With HSEsol, we obtain for MgLaIrGe2 (I-4m2) (+3.6% uniaxial strain along [001]) a computed band gap of 0.00 eV.
Calculations on K₂Cu₂TiSe₄ (C222, no. 21) with DFT (r2SCAN) yield a computed band gap of 1.59 eV.
Calculations on SnBr2 (Pnma) (-1.5% uniaxial strain along [001]) with DD-r2SCANH yield a computed band gap of 3.58 eV. In the lab, unstrained SnBr2 (Pnma) shows a band gap of 3.4 eV (powder, 300 K, diffuse reflectance).
Calculations on Ag3TeO3F3 (R3) (on the lattice of Ag3SeO3F3) with hybrid DFT (HSE06) yield a computed band gap of 1.38 eV.
Calculations on Ni₄Co₄Si₃Ge (Pm, no. 6) with hybrid DFT (HSE06) yield a computed band gap of 0.00 eV.
Calculations on Ca2MoSeO8 (I-4) (+5.4% shear strain between [110] and [001]) with DFT (PBEsol) yield a computed band gap of 3.77 eV.
Calculations on Ti3Mo5 (P4/mmm) (-1.2% biaxial strain in the (110) plane) with DFT (LDA) yield a computed band gap of 0.00 eV.
With hybrid DFT (HSE06), we obtain for BaZnO₂ (P3₁21, no. 152) (-1.6% biaxial strain in the (10-10) plane) a computed band gap of 4.03 eV.